Simulation summary

## ordered Ge0.5Sn0.5Se2, freestanding sheet, biaxial strain ε∥ = +3.2%
PBE0@PBE results
calculated lowest direct band-gap energy E_dir: 1.740 eV

## Y3ScCu4 in Im-3m
DFT (PBE) results
electronic density of states near the Fermi level (within about 0.2 eV): 0.664 states/eV per atom

## GaSbBr6, sheet
DFT (PBE) results
electron affinity χ: 4.50 eV

## Si2GeSn in R3m, +2.4% uniaxial strain along [1-100]
PET-MAD-S 1.6 (machine-learned potential) results
mean atomic volume: 24.7 A^3/atom

## chalcopyrite zinc germanium arsenide in I-42d, No. 122, (110)-plane biaxial strain: -1.5%
DFT (PBEsol) results
remark: doubtful: the gap is so narrow that the bands may be inverted
average electron effective mass: 0.02 mₑ

## HfTi2Ni2Si3 in Pm, +3% biaxial strain in the (001) plane, other dimensions held
PET-OMat-S (machine-learned potential) results
strain energy per atom: 22.52 meV/atom
average in-plane stress (σxx + σyy)/2 (tensile > 0): 7.568 GPa

## Cd2FeClBr5 in P3m1, on the lattice of Mg2FeClBr5
rVV10 results
mean nearest-neighbour distance: 2.706 angstrom
average Cd-site bond length (6 nearest neighbors): 2.747 angstrom

## orthorhombic BaPbZr2O6 in Pmm2, No. 25, (001)-plane biaxial strain: +3%
r2SCAN meta-GGA results
a-axis lattice constant: 4.314 angstrom
b lattice parameter: 8.621 angstrom
c-axis length: 4.143 angstrom
density ρ: 6.713 g/cm³
mean nearest-neighbour distance: 2.221 angstrom
minimum first-shell distance around Ba: 2.945 angstrom

## cubic cesium hexafluoroaluminate, -1% axial strain in the [110] direction
r2SCAN meta-GGA results
mean atomic volume: 19.8 A^3/atom
lab value: unstrained Cs3AlF6 (Fm-3m): volume 20.26 Å³/atom (diffraction)

## osbornite (titanium nitride), (001)-plane biaxial strain: +0.75%
DFT-LDA results
remark: without LO-TO splitting
top zone-centre optical mode: 560 cm^-1

## rhombohedral Hf2NbCr2N5 in R3m, No. 160
DFT-LDA results
enthalpy of formation: -1.40 eV/atom

## NiCu2Li in P4/mmm, on the lattice of NiCu2Zn
DFT-LDA results
remark: without LO-TO splitting
top zone-centre optical mode: 438 cm^-1